Computed values

Compound	Symmetry	System	Functional	Remark	Result	experiment
ScGaN2	P3m1	+2% biaxial strain in the (0001) plane, other dimensions held	r2SCAN	doubtful	hole conductivity effective mass (directional harmonic mean) 1.565 m_e	-
cubic K$_4$Br$_3$Cl	Pm$\bar{3}$m	-	PBEsol	-	hole conductivity effective mass (directional harmonic mean) 1.314 m_e; G$_{Hill}$ 8.55 GPa; aggregate Young's modulus Y (VRH) 21.80 GPa; Γ-point frequency of the computational cell's topmost phonon branch 132.5 cm^-1; KCl–KBr mixing energy (Fm$\bar{3}$m endmembers as reference) 6.547 meV per atom; polycrystalline Poisson's ratio ν (Hill average) 0.275	-
tetragonal Al$_2$GaN$_3$	I4/mmm	-	PBEsol	-	hole conductivity effective mass (directional harmonic mean) 0.723 m_e	-
cubic BAs	F-43m	-	PBE	-	hole conductivity effective mass (directional harmonic mean) 0.235 m_e	-
rock salt LiI	-	-	r2SCAN	-	hole conductivity effective mass (directional harmonic mean) 0.832 m_e	-
O3-NaScO$_2$	R$\bar{3}$m	(0001)-plane biaxial strain: +2%, cell clamped out of plane	PW91	doubtful	hole conductivity effective mass (directional harmonic mean) 1.002 m_e	-
InAlP2	P3m1	-	PBE+SOC	-	hole conductivity effective mass (directional harmonic mean) 0.342 m_e	-
ceria (CeO$_2$)	Fm$\bar{3}$m	-1.5% equibiaxial strain in (001)	WC	doubtful	hole conductivity effective mass (directional harmonic mean) 1.365 m_e	-
rhombohedral BaTiO3	R3m	+3% uniaxial strain along [0001]	LDA	-	hole conductivity effective mass (directional harmonic mean) 1.164 m_e; energy difference ΔE with respect to the unstrained lattice 8.294 meV per atom; stress along the uniaxial loading direction (positive for tension) 7.168 GPa	-
2H-ZnS	-	+1% equibiaxial strain in (0001)	GLLB-SC	-	hole conductivity effective mass (directional harmonic mean) 0.457 m_e	unstrained ZnS (P63mc): hole mass = 1.4 m_e (along c, top)
ZnSiN2	R-3m	+1.6% biaxial strain in the (0001) plane	mBJ	doubtful	hole conductivity effective mass (directional harmonic mean) 0.752 m_e	-
zinc blende AlAs	F$\bar{4}$3m	+1.6% equibiaxial strain in (111)	PBE	-	hole conductivity effective mass (directional harmonic mean) 0.228 m_e	-
rhombohedral Y$_2$ScGaN$_4$	R$\bar{3}$m	-	PBEsol	-	hole conductivity effective mass (directional harmonic mean) 0.554 m_e; G$_{Hill}$ 85.94 GPa; aggregate Young's modulus Y (VRH) 223.5 GPa; c$_{11}$ 332.8 GPa; c$_{12}$ 132.3 GPa	-
cubic HfTi$_3$Ni$_4$Sn$_4$	P$\bar{4}$3m	-	PBEsol	-	hole conductivity effective mass (directional harmonic mean) 0.841 m_e; G$_{Hill}$ 75.81 GPa; aggregate Young's modulus Y (VRH) 192.2 GPa; Γ-point frequency of the computational cell's topmost phonon branch 261.3 cm^-1; HfNiSn–TiNiSn mixing energy (F$\bar{4}$3m endmembers as reference) 8.479 meV per atom; polycrystalline Poisson's ratio ν (Hill average) 0.268	-
rhombohedral Zn$_2$STe	R3m	-	WC	doubtful: the gap is so narrow that the bands may be inverted	hole conductivity effective mass (directional harmonic mean) 0.175 m_e	-
half-Heusler ZrCoAs	-	-	LDA	-	hole conductivity effective mass (directional harmonic mean) 1.196 m_e; G$_{Hill}$ 93.30 GPa; aggregate Young's modulus Y (VRH) 238.2 GPa; c$_{11}$ 315.1 GPa; c$_{12}$ 108.8 GPa	-
zinc blende CdS	F$\bar{4}$3m	(001)-plane biaxial strain: -3.6%, cell clamped out of plane	PBE	-	hole conductivity effective mass (directional harmonic mean) 0.298 m_e; energy difference ΔE with respect to the unstrained lattice 26.74 meV per atom; half-trace of the in-plane stress tensor (compression negative) -4.795 GPa	unstrained CdS (phase not stated): hole mass = 0.8 m_e (weighted average)
rock salt BaTe	Fm$\bar{3}$m	under uniaxial strain of +0.75% in the [110] direction	WC	-	hole conductivity effective mass (directional harmonic mean) 0.370 m_e	-
antifluorite K$_2$Se	-	-	PBE	doubtful	hole conductivity effective mass (directional harmonic mean) 8.723 m_e	-
akimotoite (MgSiO3)	R-3	at 6 GPa	GLLB-SC	doubtful	hole conductivity effective mass (directional harmonic mean) 2.723 m_e	-
wurtzite AlSb	P6$_3$mc	-	LDA	-	hole conductivity effective mass (directional harmonic mean) 0.199 m_e	AlSb (zincblende, F-43m): hole mass = 0.4 m_e (300 K)
tetragonal ScInN$_2$	P4/nmm	periodic 2/2 multilayer	LDA	doubtful: the gap is so narrow that the bands may be inverted	hole conductivity effective mass (directional harmonic mean) 0.491 m_e	-
T2-MgAl$_2$C$_2$	P$\bar{3}$m1	under uniaxial strain of +2% in the [11$\bar{2}$0] direction	PBEsol	doubtful	hole conductivity effective mass (directional harmonic mean) 0.607 m_e	-
rhombohedral KN$_3$	R$\bar{3}$m	-	mBJ	doubtful	hole conductivity effective mass (directional harmonic mean) 3.876 m_e	-
tetragonal BaFBr	P4/nmm	lattice fixed to that of BaFCl	PBE	-	hole conductivity effective mass (directional harmonic mean) 1.131 m_e	-
cubic Na$_2$Te	Fm$\bar{3}$m	-	PW91	-	hole conductivity effective mass (directional harmonic mean) 0.605 m_e	-
beta-Li$_3$N	-	-	PBE	-	hole conductivity effective mass (directional harmonic mean) 1.075 m_e	-
MgZnSe2	R-3m	-	WC	doubtful	hole conductivity effective mass (directional harmonic mean) 0.564 m_e	-
rutile MgF$_2$	-	at 6 gigapascals	GLLB-SC	-	hole conductivity effective mass (directional harmonic mean) 3.511 m_e	-
cubic ZnO	F$\bar{4}$3m	under uniaxial strain of +2.4% in the [110] direction	PBE	-	hole conductivity effective mass (directional harmonic mean) 0.315 m_e; energy difference ΔE with respect to the unstrained lattice 2.329 meV per atom; stress along the uniaxial loading direction (positive for tension) 2.604 GPa	unstrained ZnO (P63mc): hole mass = 0.59 m_e (overall value)
3C-SiC	F-43m	-2.4% uniaxial strain along [110], other dimensions held	GFN1-xTB (tight binding)	-	hole conductivity effective mass (directional harmonic mean) 0.748 m_e; energy difference ΔE with respect to the unstrained lattice 8.645 meV per atom; stress along the uniaxial loading direction (positive for tension) -10.41 GPa	unstrained SiC (3C, F-43m): hole mass = 0.45 m_e
trigonal InGaAlP$_3$	P3m1	under uniaxial strain of +1.6% in the [0001] direction	PBEsol	-	hole conductivity effective mass (directional harmonic mean) 0.235 m_e; energy difference ΔE with respect to the unstrained lattice 2.327 meV per atom; stress along the uniaxial loading direction (positive for tension) 2.187 GPa	-